When Cd4SnSe2Te3 (R3m) is calculated with PBEsol, the density of states within about 0.2 eV of the Fermi level is 0.145 states/eV per atom.

When MoNb₄Si₃C₈ (#156) ((0001)-plane biaxial strain: +0.8%) is calculated with r²SCAN, the lattice constant a is 3.248 Å, the lattice constant c is 22.29 Å, the density is 5.283 g/cm³, the mean distance to the nearest neighbour is 1.985 Å, the shortest distance from Si to its first shell of neighbours is 1.912 Å and the longest distance from Si to its first shell of neighbours is 1.960 Å.

We ran PBEsol+DMFT on SnCoIrMn (#216) and found that its largest lasting moment of a d shell in the paramagnet is 3.722 μB and its largest instantaneous moment of a d shell is 3.852 μB.

Experimentally, unstrained SrSnO3 (Pnma) has a volume of 13.13 Å³/atom (diffraction). We ran MACE-MPA-0 (machine-learned potential) on tetragonal SrSnO3 (I4/mcm) (-1.2% uniaxial strain along [110]) and found that its volume is 13.6 Å³/atom.

When MoTa₂Si₂C₅ (#156) (ordered P3m1 structure with 36% unlike-atom pairs) is calculated with PET-OMAD-S (machine-learned potential), the elastic Debye temperature is 444.8 K.

We ran evGW0@PBEsol on gahnite (zinc aluminate) ((111)-plane biaxial strain: +1.2%) and found that its theoretical band gap is 6.62 eV.

When Mg₂PbHgTe₄ (#12) is calculated with SG4, the energy of formation is -0.46 eV/atom.

We ran r²SCAN+rVV10 on WMoLu₂N₆ (#146) and found that its mean electron mass is 0.59 m_e.

Experiment gives unstrained Cu3AsS4 (enargite, Pmn21) a density of 4.4 g/cm³ (mineral, specific gravity). When Cu₃AsS₄ (#215) ((001)-plane biaxial strain: -0.8%) is calculated with r²SCAN, the density is 4.526 g/cm³, the mean distance to the nearest neighbour is 2.268 Å, the shortest distance from As to its first shell of neighbours is 2.293 Å, the longest distance from As to its first shell of neighbours is 2.293 Å and the strain normal to the (001) plane is 0.987 %.

We ran HSE06+D3 on Ga₃InTe₂Se₂ (#8) and found that its theoretical smallest direct gap is 1.021 eV.

When GeSi₅ (#164) is calculated with LDA (remark: doubtful: the gap is so narrow that the bands may be inverted), the mean electron mass is 0.27 m_e.

When oxygen (#136) (at 4.5 gigapascals) is calculated with LDA+SOC, the net moment is 0.99 μB/atom.

We ran r²SCAN on AlCuPtSc (#216) and found that its volume is 15.4 Å³/atom.

Experimentally, AgInSe2 (I-42d) has a band gap of 1.18 eV. When AgInSe2 (P42/m) is calculated with LAK, the theoretical smallest direct gap is 2.927 eV.

When Sn₄HfSe₁₀ (#164) is calculated with LDA, the hole mass (harmonic mean over directions) is 0.241 m_e.

We ran PET-OMat-S (machine-learned potential) on Ga₅ScB₂N₈ (#156) (remark: without LO-TO splitting) and found that its top optical phonon is 1148 cm-1.